According to DFT (PBEsol), FePt4Co3 [P-4m2] (+1.5% biaxial strain in the (001) plane) has a strain perpendicular to the (001) plane of -1.761 %.

According to PBEsol+D3, LaBiAl2O6 [P4/nbm] has a hole conductivity effective mass (directional harmonic mean) of 1.003 m0.

According to DFT-LDA, rhombohedral K2Sn2O3 [R-3m] has a formation enthalpy of -1.68 eV/atom.

According to DFT (PBE), rutile (titanium dioxide) (at 12 GPa) has a calculated smallest direct gap of 1.863 eV. In the lab, TiO2 (rutile, P42/mnm) at ambient pressure shows a smallest direct gap of 3.2 eV.

According to DFT (PBEsol), In2GaSbAs2 [P3m1] (-1.6% uniaxial strain along [0001]) has a lattice constant a of 4.327 Å, a lattice parameter c of 10.46 Å, a D_calc of 5.590 g/cm³, an average nearest-neighbour interatomic distance of 2.604 Å, a shortest As–X distance (X in the first shell) of 2.583 Å and a distance from As to its farthest first-shell neighbor of 2.637 Å.

At the DFT (PBEsol) level, Cs3BrI2 [I4/mmm] (-1.5% biaxial strain in the (001) plane) (remark: without LO-TO splitting) shows a highest phonon wavenumber at q = 0 (without LO–TO splitting) of 79 1/cm.

At the DFT (PBEsol) level, chalcopyrite zinc tin arsenide (at 6 GPa) shows an atomic volume of 23.1 Å^3/atom. Experiment gives ZnSnAs2 (I-42d) at ambient pressure a volume of 25.04 Å³/atom (diffraction).

At the HSE06@PBE level, a two-dimensional structure of AlGa5Se6 (-1.5% biaxial strain in its plane) shows a calculated band gap of 3.07 eV.

According to DFT (PBE), TiVO4 [Cmmm] (-2% uniaxial strain along [010]) has an atomic volume of 10.2 Å^3/atom.

At the DFT (PBEsol) level, In2Al3NP4 [Cm] (-2% biaxial strain in the (010) plane) shows a lattice constant a of 12.64 Å, a b-axis lattice constant of 3.844 Å, a lattice parameter c of 9.266 Å, a D_calc of 3.853 g/cm³, an average nearest-neighbour interatomic distance of 2.244 Å and a shortest N–X distance (X in the first shell) of 2.062 Å.

According to DFT (PBEsol), gold [C2/m] has a ⟨dNN⟩ (Au site, 12-fold coordination) of 2.887 Å.

According to PBE+D3(BJ), AlB2As3 [P-6m2] has a lattice constant a of 3.387 Å, a lattice parameter c of 21.18 Å, a D_calc of 4.314 g/cm³, an average nearest-neighbour interatomic distance of 2.095 Å, a shortest As–X distance (X in the first shell) of 1.955 Å and a distance from As to its farthest first-shell neighbor of 2.497 Å.

At the DFT (PBEsol) level, ZnN2O6 [Pa-3] (remark: doubtful) shows an electron effective mass of 7.00 m0.

According to r²SCAN+D3(BJ), NbMo2S3Se3 [P3m1] (+2.25% biaxial strain in the (0001) plane, other dimensions held) has an average nearest-neighbour interatomic distance of 2.486 Å, a shortest Nb–X distance (X in the first shell) of 2.463 Å and a distance from Nb to its farthest first-shell neighbor of 2.592 Å.

At the rev-vdW-DF2 level, ScGe2SbTe5 [P3m1] (+1.5% biaxial strain in the (0001) plane, other dimensions held) shows an average nearest-neighbour interatomic distance of 2.953 Å, a shortest Te–X distance (X in the first shell) of 2.900 Å and a distance from Te to its farthest first-shell neighbor of 3.282 Å.

According to vdW-DF-cx, δ′-niobium nitride (at 15 GPa) has a near-Fermi-level density of states (DOS, window half-width ≈ 0.2 eV) of 0.190 states/eV per atom and a mean magnitude of the group velocity on the Fermi surface of 4.884 10⁵ m/s.